## InAg2Sb in Pmmm
SevenNet-l3i5 (machine-learned potential) results
remark: without LO-TO splitting
ω_max(Γ): 132 cm⁻¹

## B11 TiAg in P4/nmm
AM05 results
remark: doubtful
DOS within ~0.2 eV of EF: 0.570 states/eV per atom
⟨vF⟩: 2.440 10⁵ m/s

## GaAl3SbAs3 in R3m, -2.4% uniaxial strain along [1-100]
HSE06 results
calculated Eg (direct): 1.257 eV
ΔE vs. the undeformed cell: 4.889 meV per atom
tension-positive uniaxial stress: -2.655 GPa

## Ba2GaNbO6 in Fm-3m, +3% biaxial strain in the (111) plane, other dimensions held
r2SCAN+D3(BJ)-ATM results
static dielectric constant ε0: 81.8

## Lu2NS in P63/mmc
LAK results
DOS within ~0.2 eV of EF: 0.316 states/eV per atom

## CaCu5-type SrPt5, +2.4% biaxial strain in the (10-10) plane
CHGNet 0.3.0 (machine-learned potential) results
atomic volume: 19.7 Å³ per atom
measured: unstrained SrPt5 (P6/mmm): volume = 18.35 Å³/atom (diffraction)

## SnSeTe in P-3m1
LDA results
atomic volume: 26.1 Å³ per atom

## NbTiMo2 in F-43m
PET-OMAD-S (machine-learned potential) results
K0: 188 GPa

## WMoSn in I4/mmm, -0.5% biaxial strain in the (001) plane
r²SCAN results
atomic volume: 18.6 Å³ per atom

## TiRhNiCu in Pmmm, on the lattice of HfRhNiCu
r²SCAN results
mean nearest-neighbor separation: 2.647 Å
Ti-site bond length averaged over the 12 nearest neighbours: 2.697 Å

## CuPb2P3 in Imm2
r²SCAN results
K0: 62 GPa

## CaZnGa in P63/mmc, at 0.5 GPa
LDA results
wavenumber of the lowest-lying optical phonon at the Brillouin zone centre (negative if imaginary): 44.12 cm⁻¹

## SrCuRuGe2 in I-4m2
HSE06 results
formation energy from the elements: -0.38 eV/atom

## Mg5NbO6 in C2/m
MACE-MPA-0 (machine-learned potential) results
Hill shear modulus: 89.08 GPa
E_VRH: 229.0 GPa
Poisson's ratio (Voigt–Reuss–Hill average): 0.285
longitudinal wave speed cL in a polycrystal: 8.380 km s⁻¹
transverse wave speed cT in a polycrystalline solid: 4.594 km s⁻¹
Debye temperature ΘD from the average sound velocity: 703.6 K

## Sn2SiS2Se4 in P3m1, on the lattice of Sn2GeS2Se4
rVV10 results
wavenumber of the lowest-lying optical phonon at the Brillouin zone centre (negative if imaginary): 20.79 cm⁻¹

## Rh2ZnSi in P4/mmm, on the lattice of Rh2ZnAl
PBEsol results
300 K lattice-scattering resistivity in the basal plane: 15.37 uOhm cm
phonon-limited electrical resistivity ρc at 300 K: 20.17 uOhm cm
EPC constant λ: 0.370
electron mean free path at 300 K: 12.61 nm

## BiSbTe2Br2 in Pm
MACE-MPA-0+D3(BJ) (machine-learned potential) results
atomic volume: 34.6 Å³ per atom

## ordered GaAs0.25Sb0.75 in I-42m
HSE06 results
calculated energy gap: 0.74 eV
measured: GaAs0.25Sb0.75 (alloy, F-43m): band gap = 0.68 eV (polycrystal, 300 K, optical)

## delafossite YCuO2 in R-3m, +0.8% biaxial strain in the (0001) plane
B3LYP results
calculated Eg (direct): 4.705 eV

## WMoAgAl9 in P312
r²SCAN results
crystal density: 5.682 g cm⁻³
mean nearest-neighbor separation: 2.735 Å
unit-cell edge length a: 4.918 Å
lattice parameter c: 8.797 Å
Ag-site bond length averaged over the 12 nearest neighbours: 2.783 Å

## Al3NPAs in Imm2
vdW-DF-C09 results
conduction-band effective mass: 0.15 m_0

## ScTi2Ga4 in I4/mmm
r²SCAN results
300 K lattice-scattering resistivity in the basal plane: 42.62 uOhm cm
phonon-limited electrical resistivity ρc at 300 K: 23.00 uOhm cm
EPC constant λ: 0.396
electron mean free path at 300 K: 4.720 nm

## LaY2Cu in P4mm
WC results
DOS within ~0.2 eV of EF: 1.449 states/eV per atom

## Ca2AgSi in Fm-3m
PBEsol results
K0: 50 GPa